Simulation summary

RbSrAs (P4/nmm) by DFT (PBEsol) (remark: doubtful) => average ε$_{∞}$ 6.171, static refractive index n(0) averaged over directions 2.484
ordered Si$_{0.5}$Ge$_{0.25}$Sn$_{0.25}$ (No. 42), at a pressure of 1 GPa by r2SCAN meta-GGA => cell parameter a 4.033 angstrom, unit cell dimension b 9.650 angstrom, lattice parameter c 10.29 angstrom, theoretical density 4.106 g/cc, average distance from each atom to its closest neighbor 2.436 angstrom, smallest first-neighbour distance of tin 2.579 angstrom
PbSn4Te5 (R-3m) by HISS (remark: doubtful) => hole effective mass (harmonic mean over directions) 0.047 m₀
MgSn$_{2}$ (No. 155) by vdW-DF-cx => ΔE$_{f}$ -0.1 eV atom⁻¹
BaLaSr$_{2}$ (No. 123) by DFT-LDA (remark: doubtful: it includes the strain energy of another functional's geometry) => ΔE$_{f}$ 0.1 eV atom⁻¹
SrCaSc2As2O2 (Pm) by N12 => ΔE$_{f}$ -2.0 eV atom⁻¹
In$_{2}$Se (No. 164), under biaxial strain of -1.5% in the (11$\bar{2}$0) plane by MACE-MPA-0 (machine-learned potential) => lowest zone-centre optic mode frequency (negative when imaginary) 64.69 cm⁻¹
kesterite AgCuSe$_{4}$SnZn by HSE12 => computed bandgap 1.2 eV; vs experiment: AgCuSe4SnZn (alloy, I-4): band gap = 1.12 eV (film)
KSe$_{2}$Sm (No. 166) by DFT (PBEsol) (remark: without LO-TO splitting) => highest Γ-point phonon frequency 160 cm⁻¹
Zn5S3Se2 (R-3m) by HSE06 hybrid DFT => DOS within ~0.2 eV of E$_{F}$ 0.051 states/eV per atom
PtPdS4 (P21/c) by rVV10 => ΔE$_{f}$ -0.4 eV atom⁻¹
Mg3CdS4 (Cmmm) by r²SCAN-L => ΔE$_{f}$ -1.4 eV atom⁻¹
Cu4ZrS4 (I-42m) by r2SCAN meta-GGA => lowest zone-centre optic mode frequency (negative when imaginary) 59.18 cm⁻¹, average ε$_{∞}$ 8.102, static refractive index n(0) averaged over directions 2.846
CaNPt (No. 131), under biaxial strain of +3% in the (110) plane by DFT (PBEsol) (remark: without LO-TO splitting) => highest Γ-point phonon frequency 890 cm⁻¹
Sb$_{3}$SiTi$_{2}$ (No. 115) by SevenNet-l3i5 (machine-learned potential) => elastic modulus C$_{44}$ 38.73 GPa, Voigt-Reuss-Hill Poisson ratio ν$_{VRH}$ 0.305, longitudinal sound speed in the polycrystalline material 4.598 km s⁻¹, transverse elastic wave velocity in the polycrystal 2.437 km s⁻¹, θ$_{D}$ from elastic constants 299.1 K
Ba$_{2}$CaNa$_{3}$P$_{2}$Sb (No. 38) by MACE-MPA-0 (machine-learned potential) => bulk modulus B$_{0}$ 33 GPa
CSi$_{4}$ (No. 12) by DFT (PBEsol) => DOS within ~0.2 eV of E$_{F}$ 0.093 states/eV per atom
In2Ga3As2Sb3 (R3m) by SevenNet-0 (machine-learned potential) => lowest zone-centre optic mode frequency (negative when imaginary) 26.80 cm⁻¹
Ni$_{2}$SrZn$_{2}$ (No. 69) by r2SCAN meta-GGA => DOS within ~0.4 eV of E$_{F}$ 0.495 states/eV per atom, highest phonon frequency at q = 0 for the cell used in the calculation 219.9 cm⁻¹
AlGaRh$_{4}$Sn$_{2}$ (No. 47), in the unit cell of Co$_{4}$GaAlSn$_{2}$ by DFT (PBEsol) (remark: without LO-TO splitting) => highest Γ-point phonon frequency 360 cm⁻¹
Cd$_{2}$MgO$_{7}$Zn$_{4}$ (No. 160) by HSE06 hybrid DFT => computed bandgap 1.7 eV
CuHfNiRh (No. 47), under biaxial strain of +1.6% in the (001) plane by r2SCAN meta-GGA => cell parameter a 3.654 angstrom, unit cell dimension b 3.948 angstrom, lattice parameter c 3.885 angstrom, theoretical density 11.96 g/cc, average distance from each atom to its closest neighbor 2.667 angstrom, smallest first-neighbour distance of copper 2.667 angstrom
MgS$_{2}$Te$_{2}$Zn$_{3}$ (No. 160) by r²SCAN+SOC (remark: doubtful: it includes the strain energy of another functional's geometry) => ΔE$_{f}$ -0.8 eV atom⁻¹
Mo$_{2}$Ru$_{5}$W (No. 42) by r2SCAN meta-GGA => DOS within ~0.2 eV of E$_{F}$ 0.724 states/eV per atom